Computed values

At the r²SCAN level, Ga₃Pt₂ (P3̄m1, trigonal) shows a resistivity ρ at 300 K of 22.3 micro-ohm cm.

At the PBEsol level, SrAgH (Cmcm) shows a resistivity ρ at 300 K of 42.6 micro-ohm cm.

According to PBEsol, GaAg₂BaAs (I4mm, tetragonal) has a resistivity ρ at 300 K of 22.5 micro-ohm cm.

At the PBEsol level, Ag₅Mg (P3̄m1, trigonal) shows a resistivity ρ at 300 K of 2.7 micro-ohm cm.

According to PBEsol, La₂AsTe (R3̄m, rhombohedral) has a resistivity ρ at 300 K of 24.8 micro-ohm cm.

At the PBEsol level, Ca2Cu2I (R-3m) shows a resistivity ρ at 300 K of 22.3 micro-ohm cm.

At the r²SCAN level, Pd₂CaP₂ (I4/mmm, tetragonal) shows a resistivity ρ at 300 K of 20.1 micro-ohm cm.

At the r²SCAN level, In₂CdMg₂Na (P4/mmm, tetragonal) shows a resistivity ρ at 300 K of 8.6 micro-ohm cm.

At the PBEsol level, Pd₃Ca₂Sb (R3̄m, rhombohedral) shows a resistivity ρ at 300 K of 15.0 micro-ohm cm.

According to r²SCAN, Heusler Rh2CuSn (Fm-3m) has a resistivity ρ at 300 K of 4.8 micro-ohm cm.

At the r²SCAN level, SrCuAsN (P4/nmm) shows a resistivity ρ at 300 K of 19.2 micro-ohm cm.

At the r²SCAN level, Zn₂BaSi₂ (I4/mmm, tetragonal) shows a resistivity ρ at 300 K of 23.4 micro-ohm cm.

According to r²SCAN, L12 yttrium trialuminide has a resistivity ρ at 300 K of 8.2 micro-ohm cm.

Measurements on TiH2 (Fm-3m) find a resistivity of 71 μΩ cm (polycrystal, 298 K, AC impedance at 10 Hz). At the r²SCAN level, tetragonal titanium hydride shows a resistivity ρ at 300 K of 23.0 micro-ohm cm.

According to r²SCAN, NiAs-type titanium monoantimonide has a resistivity ρ at 300 K of 35.8 micro-ohm cm.

At the r²SCAN level, ThZn2Al2 (I4/mmm) shows a resistivity ρ at 300 K of 21.4 micro-ohm cm.

At the r²SCAN level, RbY3S4 (R-3m) shows a resistivity ρ at 300 K of 80.0 micro-ohm cm.

At the PBEsol level, ZnCuCa₂ (P6₃/mmc, hexagonal) shows a resistivity ρ at 300 K of 12.2 micro-ohm cm.

According to r²SCAN, Heusler AlHfNi₂ has a resistivity ρ at 300 K of 36.4 micro-ohm cm.

At the PBEsol level, CoLuC₂ (P4/nmm, tetragonal) shows a resistivity ρ at 300 K of 17.0 micro-ohm cm.

According to PBEsol, TaSi (P2₁3, cubic) has a resistivity ρ at 300 K of 19.9 micro-ohm cm.

According to r²SCAN, BaPt2Al2 (I4/mmm) has a resistivity ρ at 300 K of 15.0 micro-ohm cm.

According to PBEsol, ZnRh₃MgLi (P6̄, hexagonal) has a resistivity ρ at 300 K of 14.8 micro-ohm cm.

At the r²SCAN level, In₂CdY (P4/mmm, tetragonal) shows a resistivity ρ at 300 K of 11.5 micro-ohm cm.